| crystal | symmetry | case | functional | remark | result | experimental value |
|---|---|---|---|---|---|---|
| ordered W0.5Mo0.5SSe | Pm, #6 | ε_biax = -1.5% in the (001) plane | PBE0@PBE | - | calculated VBM–CBM gap 1.91 eV | W0.5Mo0.5SSe (alloy, P63/mmc): optical gap = 1.74 eV (nanostructure, UV-Vis absorbance) |
| Nb3Mo2CN4 | Amm2 | -1.5% biaxial strain in the (001) plane | SevenNet-0 (machine-learned potential) | - | E(ε) − E(0) 9.169 meV atom⁻¹; average in-plane stress (σxx + σyy)/2 (tensile > 0) -9.049 GPa | - |
| Ni9Ga3C | P4/mmm | +1.5% biaxial strain in the (001) plane, other dimensions held | PBE | - | average nearest-neighbour interatomic distance 2.264 Å; shortest Ni nearest-neighbour distance 1.859 Å; maximum first-shell bond length around nickel 2.672 Å | - |
| AgCo | R-3m, #166 | uniaxial [0001] strain of +0.75% | MACE-MPA-0 (machine-learned potential) | - | E(ε) − E(0) 0.403 meV atom⁻¹; uniaxial stress σ (positive in tension) 1.199 GPa | - |
| MoTaSi2 | Pmm2 | at 2.5 GPa | r2SCAN+SOC | - | calculated VBM–CBM gap 0.00 eV | - |
| Fe5Pd | P-6m2, #187 | in the unit cell of PdNi5 | LDA (VWN) | - | calculated VBM–CBM gap 0.00 eV | - |
| WTaAs2 | Pmm2, #25 | ε_biax = -2.4% in the (100) plane | r²SCAN | - | V/N 16.3 Å³ per atom | - |
| CdS | P63mc | - | PET-OMat-S (machine-learned potential) | - | V/N 26.2 Å³ per atom | CdS (F-43m): volume = 24.81 Å³/atom (diffraction) |
| ordered Sc0.8Ga0.2N | R-3m, #166 | - | PBEsol | doubtful: it includes the strain energy of another functional's geometry | ΔHf -1.70 eV/atom | - |
| γ-MgH2 | - | initial space group Pca2_1 | PET-OMat-S (machine-learned potential) | - | V/N 10.0 Å³ per atom | MgH2 (P42/mnm): volume = 10.27 Å³/atom (diffraction) |
| Sc2FeBiO6 | R3 | - | MACE-MPA-0 (machine-learned potential) | - | B0 155 GPa | - |
| HfWSi2 | Pmc2_1, #26 | - | MACE-MPA-0 (machine-learned potential) | doubtful: it relaxed to a cell whose proportions differ from the given one's by over 8% | B0 158 GPa | - |
| GaAlNP | P3m1 | -2% biaxial strain in the (0001) plane | r²SCAN | - | V/N 14.6 Å³ per atom | - |
| TiSi2O6 | C222, #21 | ε_biax = +1% in the (001) plane | CHGNet 0.3.0 (machine-learned potential) | - | V/N 16.2 Å³ per atom | - |
| TaSi | Cmmm, #65 | - | r²SCAN | - | density of states within about 0.2 eV of the Fermi energy 0.387 states/eV per atom; mean carrier speed at the Fermi energy 8.692 10⁵ m/s | - |
| alpha-MgSO4 | - | [010]–[100] shear strain: +1.8% | PBE+D3(BJ) | - | calculated VBM–CBM gap 5.42 eV | - |